- Sc2Sb2S3Te3 in P2/m: HSE06+D3(BJ) calculated energy band gap 0.21 eV
- Cu3AgTiTe4 (copper silver titanium telluride) in I222, -0.8% biaxial strain in the (001) plane: DFT-HSE06 calculated energy band gap 1.48 eV
- Mg-Al compound MgAl in C2/m, on the lattice of MgGa: vdW-DF-cx calculated energy band gap 0.00 eV [experiment: unstrained MgAl (phase not stated): band gap = 0 eV (metallic, no gap)]
- BiCrCl6 (bismuth chromium chloride) in C2, on the lattice of BiCrBr6: rVV10 calculated energy band gap 1.57 eV
- ZnCu2Sr2O2Se2 in I4/mmm: DFT-PBEsol calculated energy band gap 0.68 eV [experiment: band gap = 2.16 eV (powder, diffuse reflectance)]
- Ta2O5 (tantalum oxide) in C2/m: B3LYP calculated energy band gap 5.03 eV [experiment: Ta2O5 (phase not stated): band gap = 3.9 eV]
- In2GaS (indium gallium sulfide) in Cmcm, -3% biaxial strain in the (010) plane: DFT-r2SCAN calculated energy band gap 0.00 eV
- Ru-Cu compound RuCu2 in Cmcm: r²SCAN+rVV10 calculated energy band gap 0.00 eV
- Fe-Co-Tl compound Fe4CoTl5 in P4/mmm: DFT-PBEsol calculated energy band gap 0.00 eV
- FeCuBr2I2 in P1, -2% biaxial strain in the (010) plane: DFT-PBEsol calculated energy band gap 0.44 eV
- Tl2ZnF4 (thallium zinc fluoride) in I4/mmm: evGW0@r²SCAN calculated energy band gap 6.25 eV
- PbLa2ZrO6 (lead lanthanum zirconium oxide) in R32: GW (G0W0 from PBE) calculated energy band gap 2.51 eV